Computed values

crystal & symmetry & system & experiment & functional & result \\
\hline
tetragonal CaFeCoP₂ & I-4m2, #119 & - & - & PET-OMat-S (machine-learned potential) & isotropic shear modulus μ (Hill approximation) 58.90 GPa; VRH-averaged elastic modulus E 137.5 GPa; single-crystal elastic constant C11 244.8 GPa; single-crystal elastic constant C12 66.73 GPa; single-crystal elastic constant C13 50.58 GPa; single-crystal elastic constant C33 41.97 GPa \\
Sc2SeTe2 & - & sheet & - & PBE & ionization potential 5.08 eV \\
W2Mo2S7Se & Cm & - & - & PET-OMat-S+D3(BJ) (machine-learned potential) & heat of formation -0.94 eV/atom \\
monoclinic Ga₈Se₇S & Pm, #6 & - & - & LDA & harmonic mean of the directional hole effective masses 0.214 m_e \\
rhombohedral GaSc₃O₆ & R3, #146 & - & - & PBEsol & static relative permittivity 19.4 \\
orthorhombic Ca₂NiGaGe₂ & Pnnm, #58 & - & - & PBE & computed E_CBM − E_VBM over the mesh k-points only (may exceed the true E_g, taken as 0 if below 0.1 eV) 0.00 eV \\
orthorhombic FeCoB₂ & Pmn2₁, #31 & -0.75% biaxial strain in the (001) plane & - & PBE & volume 7.8 Å³/atom \\
Nb12Pt2AgAl & P2/m & - & - & PBE & volume 17.5 Å³/atom \\
h-boron nitride & - & +2% biaxial strain in the (0001) plane & BN (hexagonal layered, P63/mmc): smallest direct gap 6.36 eV (film, 300 K, photocurrent excitation spectroscopy) & GW (G₀W₀@LDA) & computed minimum direct energy gap 4.763 eV \\
tetragonal Hf₂GeSiO₈ & I-4, #82 & - & - & r²SCAN+rVV10 & computed electronic band gap 5.23 eV \\
ScCu2InO4 & C2/m & +3% biaxial strain in the (010) plane, other dimensions held & - & r²SCAN & computed electronic band gap 1.19 eV \\
rhombohedral CoNiO₃ & R-3, #148 & -4.5% biaxial strain in the (0001) plane & - & PBE+U & max. atomic spin moment m_s 1.655 Bohr magnetons \\
trigonal InGa₃Se₄ & P3m1, #156 & +1.5% uniaxial strain along [11-20] & - & PBE+D3(BJ) & volume 25.8 Å³/atom \\
monoclinic ScGaN₂ & Cm, #8 & - & - & LDA & computed electronic band gap 2.05 eV \\
monoclinic Ge₁₁C & Cm, #8 & - & - & PET-OMAD-S (machine-learned potential) & isotropic shear modulus μ (Hill approximation) 42.44 GPa; VRH-averaged elastic modulus E 106.4 GPa; ν_H 0.253; hardness (Vickers, empirical estimate) 6.409 GPa; polycrystalline longitudinal elastic wave velocity v_l 4.868 km/s; transverse wave speed c_T in a polycrystalline solid 2.799 km/s \\
hexagonal ThNi₂H₂ & P6/mmm, #191 & - & - & PBEsol & heat of formation -0.45 eV/atom \\
rhombohedral In₂Al₃As₅ & R3m, #160 & -4.5% biaxial strain in the (0001) plane & - & PBE+D3(BJ) & computed electronic band gap 0.55 eV \\
orthorhombic MnCoB₂ & Pmn2₁, #31 & +0.8% uniaxial strain along [100] & - & PBE & electronic density of states near the Fermi level (within about 0.2 eV) 0.502 states/eV per atom; spin polarization around the Fermi energy -47.96 %; max. atomic spin moment m_s 1.772 Bohr magnetons; strain energy per atom 0.540 meV per atom; uniaxial tensile stress (negative in compression) 2.773 GPa \\
rhombohedral dibismuth tritelluride & R-3m, #166 & - & volume 33.87 Å³/atom (diffraction) & GFN1-xTB (tight binding) & volume 30.2 Å³/atom \\
orthorhombic RuCo₂PtAl₄ & Cmmm, #65 & -1.5% biaxial strain in the (001) plane & - & PBEsol & maximum first-shell bond length around ruthenium 2.539 Å; lattice strain Δd/d_0 of the (001) planes 1.641 % \\
GdFePt & Imma & - & - & PET-OMat-S (machine-learned potential) & heat of formation -0.63 eV/atom \\
tetragonal K₂AuFeH₆ & P4/mmm, #123 & - & - & PBEsol & net spin moment 0.22 Bohr magnetons per atom \\
trigonal SnSi₇C₈ & P3m1, #156 & -1.5% uniaxial strain along [11-20] & - & PBE & average Poisson strain 0.221 % \\
cubic Sc₃GaC & Pm-3m, #221 & on the lattice of Sc3SnC & - & PET-MAD-S 1.6 (machine-learned potential) & incompressibility 85 GPa \\